At the Boltzmann equation in PET-MAD, on a structure that the potential relaxed and DFT didn't level, Cs2AgAuO2 (space group Fmmm) (temperature: 300) shows a relative coherence contribution to the lattice thermal conductivity at 300 K (BTE, machine-learned potential) of 11 %, a four-phonon scattering fraction for heat-carrying phonons at 300 K (BTE, MLIP) of 10 % and a Λ at κ_cum/κL = 0.5 (MLP-based phonon BTE, 300 K) of 12.6 nm.
According to r2SCAN, 2H-stannic sulfide (space group P-3m1) has an average electron effective mass of 0.41 m_0.
At the phonons alone in r2SCAN, at 300 K level, YRu2Ga2B (space group P4/mmm) shows an electron λ_mfp (300 K, r2SCAN) of 9.9 nm.
According to r2SCAN, niobium oxydiiodide (NbOI2) (space group P-1) has an ε∞ of 6.95.
According to isotropic Eliashberg theory in PBEsol, LiCo2Se4 (space group P-3m1) has a superconducting transition temperature from isotropic Eliashberg theory of 0.0 K.
At the r2SCAN level, Rh2FeGe (space group I4/mmm) shows an enthalpy of formation of -0.40 eV atom⁻¹.
According to r2SCAN+D4, niobium oxide tribromide (NbOBr3) (space group Imm2) has a mass density of 4.13 g/cm^3 and an energy above the lowest-energy combination of other phases of 9 meV/atom.
According to r2SCAN+rVV10, NiTa2Te5 (space group Cmcm) has a V/N of 26.9 Å3/atom.
According to HSE06, BiMg2InO6 (space group R3) has a net spin moment of 0.00 μB per atom.
At the r2SCAN level, Li4Be2GeSi (space group P-6m2) shows a V/N of 14.1 Å3/atom.
At the r2SCAN+rVV10 level, orthorhombic barium diiodide (space group Pnma) shows a V/N of 41.7 Å3/atom. When it is measured, the volume is 42.18 Å³/atom (diffraction).
At the r2SCAN level, LiCaAl3N4 (space group I41/a) shows a calculated Kane energy at the minimum direct band gap of 0.00 eV.